Computed values

PBEsol predicts that PbCd2Se2Te (P3m1) has a volume of 25.8 Å^3/atom.
PBEsol predicts that Cu2CdSiS2Se2 (C2) (+1.5% shear strain between [100] and [010]) has a mh* (harmonic average over directions) of 0.336 mₑ, a strain energy per atom of 0.562 meV atom⁻¹ and a shear component of the stress tensor of 0.594 GPa.
r2SCAN predicts that Pd2Ni3GeSi3 (Amm2) has a lattice parameter a of 3.579 angstrom, a unit cell dimension b of 10.80 angstrom, a length of lattice vector c of 6.019 angstrom, a mass per unit volume of 7.790 g/cm^3, a nearest-neighbor distance averaged over all atoms of 2.382 angstrom and a min. Ge–1NN distance of 2.559 angstrom.
LAK gives CsRbLa2O4 (P-6m2) (-3% uniaxial strain along [1-100]) a computed electronic band gap of 3.42 eV.
r2SCAN predicts that BaBF5 (Pmn21) has an onset of the high-absorption region (α ≥ 10/μm) of 9.421 eV, a reflectance (589 nm) of 3.639 %, a real refractive index (589 nm) of 1.472, an optical extinction coefficient at a wavelength of 589 nm of 0.000, a real refractive index (193 nm) of 1.559 and an optical extinction coefficient at a wavelength of 193 nm of 0.000.
r²SCAN+rVV10 gives C22H10Cl4N2 (P-1) (at 1 GPa) a computed Eg^dir of 1.457 eV.
r²SCAN+D3(BJ) gives Hf2Zr2S5Se3 (Pm) a volume of 23.6 Å^3/atom.
PET-MAD-S 1.6 (machine-learned potential) predicts that Ti2Sn (P63/mmc) (+3.6% shear strain between [1-100] and [0001]) has a strain energy per atom of 4.037 meV atom⁻¹ and a shear component of the stress tensor of 1.950 GPa.
r2SCAN predicts that Hg3ZnS3Te (Pm) has a mean first-shell distance ⟨R⟩ for the Hg site of 2.590 angstrom.
SevenNet-l3i5 (machine-learned potential) gives Ru2Te (P63/mmc) a formation energy of 0.23 eV per atom.
HSE06@PBE predicts that InAl2As3 (Imm2) (-1% uniaxial strain along [001]) has a computed Eg^dir of 1.859 eV.
TPSS gives L10 AuCu a N(E) within ~0.2 eV of EF of 0.300 states/eV per atom.
r²SCAN-L gives C4H11NO2 (P21/c) (at 3 GPa) a mh* (harmonic average over directions) of 1.380 mₑ.
BLYP gives a two-dimensional crystal of AlOCl (aluminium oxychloride) an E_vac − E_CBM of 1.69 eV.
MACE-MPA-0 (machine-learned potential) gives half-Heusler TiPtSn a volume of 20.1 Å^3/atom. Experimentally, it has a volume of 19.48 Å³/atom (diffraction).
PET-MAD-S 1.6 (machine-learned potential) predicts that Ir7Sn (Fm-3m) has a bulk modulus B0 of 280 GPa.
DSH predicts that FeNb2S6 (Cm) (+0.8% uniaxial strain along [010]) has a computed Eg^dir of 1.966 eV.
HSE06+D3(BJ) predicts that VClBr3 (Pmn21) (at 1.5 GPa) has a net magnetic moment μ of 0.20 Bohr magnetons per atom.
LDA gives RbInAsH (P63mc) a C13 of 19.24 GPa, a C33 of 41.01 GPa, a C44 of 23.05 GPa, a Poisson's ratio (Voigt–Reuss–Hill average) of 0.245, an aggregate compressional wave velocity VP of 3.671 km s⁻¹ and a polycrystalline shear wave velocity of 2.134 km s⁻¹.
PBEsol gives Rb4Te3Se (Pm) a mh* (harmonic average over directions) of 0.575 mₑ, an arithmetic mean of the Voigt and Reuss shear moduli of 9.18 GPa, a polycrystalline Young's modulus (Hill) of 22.87 GPa, a median energy of optical transitions of 4.282 eV and a Poisson's ratio (Voigt–Reuss–Hill average) of 0.245.
vdW-DF2 gives Hf2SnO (Fdd2) (at 8 GPa) a N(E) within ~0.2 eV of EF of 0.279 states/eV per atom.
PBEsol predicts that RhNi3Pd2 (P4/mmm) (on the lattice of RhPt3Pd2) has a computed electronic band gap of 0.00 eV.
N12 predicts that Sc5Co4Pd (P4/mmm) has a N(E) within ~0.2 eV of EF of 0.567 states/eV per atom.
LDA predicts that HfSnS2Te2 (Imma) has a N(E) within ~0.4 eV of EF of 0.372 states/eV per atom.